Computed values

Compound; Symmetry; lab value; Functional; Remark; Result
nickel palladium selenide Ni3PdSe6; #146; -; DFT-r2SCAN; -; volume 18.2 Å³ per atom
SbOCl; #14; -; DFT-r2SCAN; -; "electrons per atom (filled shells, Sb 5s) 1.6; band centre from the valence band top (filled shells, Sb 5s) -6.19 eV; electrons per atom (filled shells, Sb 5p) 1.5; band centre from the valence band top (filled shells, Sb 5p) -3.30 eV; electrons per atom (filled shells, O 2p) 5.0; band centre from the valence band top (filled shells, O 2p) -3.28 eV"
Sr-Mg-Sn compound SrMgSn3; #119; -; DFT-r2SCAN; -; formation energy -0.34 eV per atom
Co-Al compound CoAl2; #139; -; DFT-r2SCAN; -; "mean Bader charge (Co) -2.34 e; mean Bader charge (Al) 1.17 e"
C16H12FNO5S; #2; -; r2SCAN+rVV10; -; formation energy -0.28 eV per atom
Ta-Rh-Au compound TaRhAu; #44; -; DFT-r2SCAN; metallic, and in good metals electrons carry most of the heat; "bulk over shear modulus 3.34; longitudinal sound speed 4.30 km/s; transverse sound speed 1.99 km/s; mean sound speed 2.24 km/s; Debye temperature 264 K; minimum lattice thermal conductivity 0.72 W/(m K)"
cesium actinium platinum oxide CsAc2PtO5; #127; -; DFT-r2SCAN; -; "electrons per atom (filled shells, Ac 5f) 0.4; band centre from the valence band top (filled shells, Ac 5f) -2.24 eV; electrons per atom (filled shells, O 2p) 4.8; band centre from the valence band top (filled shells, O 2p) -2.37 eV"
Au-In-Bi compound Au9InBi2; #2; -; DFT-r2SCAN; -; "states at the Fermi level per eV per atom of its element (Au 5d) 0.087; states at the Fermi level per eV per atom of its element (In 5s) 0.12; states at the Fermi level per eV per atom of its element (In 5p) 0.41; states at the Fermi level per eV per atom of its element (Bi 6s) 0.028; states at the Fermi level per eV per atom of its element (Bi 6p) 0.51"
Sr(AsF6)(BF4); Pnma; -; DFT-r2SCAN; -; hole mass (along b) 11 m_e
Ca3Pd2Ag7; R-3m; -; DFT-r2SCAN; -; "states at the Fermi level per eV per atom of its element (Ca 3d) 0.41; states at the Fermi level per eV per atom of its element (Pd 4d) 0.19; states at the Fermi level per eV per atom of its element (Ag 4d) 0.063"
Sn(OH)Br; C2/m; -; r2SCAN+rVV10; -; "mean Bader charge (Sn) 1.37 e; mean Bader charge (O) -1.29 e; mean Bader charge (H) 0.59 e; mean Bader charge (Br) -0.68 e"
thallium calcium manganese chloride Tl2CaMnCl6; #148; -; r2SCAN+U+rVV10; -; band centre from the valence band top (filled shells, Cl 3p) -1.85 eV
silver mercury gallium bromide AgHgGaBr4; #82; -; DFT-HSE06; -; "theoretical least direct gap 2.87 eV; theoretical band gap with spin-orbit coupling 2.31 eV; theoretical least direct gap with spin-orbit coupling 2.81 eV"
lithium calcium iron nitride Li3CaFeN3; #148; -; DFT-HSE06; -; theoretical band gap 0.00 eV
Mg-Cu-In compound Mg2CuIn2; #72; -; DFT-r2SCAN; -; "interband ε2 (0.5 eV) 195; interband ε2 (0.75 eV) 102; interband ε2 (1 eV) 63; interband ε2 (1.25 eV) 44; interband ε2 (1.5 eV) 33; interband ε2 (2 eV) 16"
MnGaIBr4; P-1; -; r2SCAN+U+rVV10; -; "nearest neighbours (Ga–Br) 2.34 Å; nearest neighbours (Mn–Br) 2.72 Å; nearest neighbours (Mn–I) 2.76 Å"
titanium chromium germanide Ti4CrGe3; #140; -; DFT-r2SCAN; -; "electrons per atom (filled shells, Ge 4p) 3.2; band centre from the Fermi level (filled shells, Ge 4p) -3.34 eV"
silver chromium tantalum sulfide AgCrTaS4; #74; -; DFT-r2SCAN; -; "field gradient Vzz (Ag) 1.86 ×10²¹ V/m²; field gradient's asymmetry (Ag) 0.42; field gradient Vzz (Cr) 1.83 ×10²¹ V/m²; field gradient's asymmetry (Cr) 0.77; quadrupole coupling size (Cr) 6.64 MHz; highest NQR line (Cr) 3.64 MHz"
Yb2Co2SiC; #71; -; DFT-r2SCAN; -; "electrons per atom (filled shells, Yb 5d) 1.8; electrons per atom (filled shells, Yb 4f) 13.6; band centre from the Fermi level (filled shells, Yb 4f) -0.59 eV; electrons per atom (filled shells, Co 3d) 7.9; band centre from the Fermi level (filled shells, Co 3d) -2.22 eV; electrons per atom (filled shells, Si 3p) 3.0"
NaScP2S6; #43; -; DFT-r2SCAN; -; "field gradient Vzz (Na) -0.32 ×10²¹ V/m²; field gradient's asymmetry (Na) 0.38; quadrupole coupling size (Na) 0.798 MHz; highest NQR line (Na) 0.409 MHz; field gradient Vzz (Sc) -0.35 ×10²¹ V/m²; field gradient's asymmetry (Sc) 0.71"
Li2O2; Immm; -; DFT-r2SCAN; -; electron effective mass 0.77 electron masses
Cs3CdGe2Br9; #164; -; r2SCAN+rVV10 shifted to the HSE06 gap; -; "theoretical onset above band gap 0.22 eV; onset of direct absorption at 10 per μm 2.46 eV; direct absorption at 589 nm 0.00 per μm; efficiency of an ideal solar cell 0.5 μm thick by direct absorption 17.4 %"
Pt-Sn compound Pt5Sn2; #123; -; DFT-r2SCAN; -; "permittivity at 633 nm (ε1) -6.0; permittivity at 633 nm (ε2) 30"
Hf-Mn-Ga compound HfMn2Ga5; #139; -; DFT-r2SCAN; -; volume 15.3 Å³ per atom
SrRu2O6; P63/mcm; -; DFT-r2SCAN; -; "hole mass (in the ab plane) 1.2 m_e; hole mass (along c) 28 m_e"
Ba3P4O13; #2; -; r2SCAN shifted to the HSE06 gap; -; "refractive index at long wavelengths 1.63; electronic permittivity 2.65; refractive index at 589 nm 1.64; birefringence at long wavelengths 0.011; birefringence at 589 nm 0.012; Abbe number 76"
LaIn(AsO4)2; I-4; -; DFT-r2SCAN; -; "electron density of states mass 0.34 m_e; effective density of conduction states at 300 K 5.1e+18 per cm³; distance to the next conduction band 3.31 eV; hole mass 3.7 m_e; hole density of states mass 5.5 m_e; effective density of valence states at 300 K 3.2e+20 per cm³"
La4Bi2AsSe; #10; -; r2SCAN+rVV10; -; "elastic constant (C11) 107 GPa; elastic constant (C12) 33.1 GPa; elastic constant (C13) 47.5 GPa; elastic constant (C22) 108 GPa; elastic constant (C23) 47.6 GPa; elastic constant (C33) 92.1 GPa"
Sr-Pd-Al compound SrPdAl11; #12; -; DFT-r2SCAN; -; elastic constant (C46) -7.1 GPa
monoclinic CrCl3; -; optical gap = 3.1 eV (monoclinic layered, optical transmission); DFT-HSE06; -; theoretical band gap 3.86 eV
Li-Zr-Ni-Al compound LiZrNiAl; #216; -; r2SCAN + spin-orbit coupling; -; "valence spin splitting 100 meV; conduction spin splitting 0.00 meV"
Tl4ThSe4; C2/m; -; DFT-HSE06; -; theoretical band gap 1.78 eV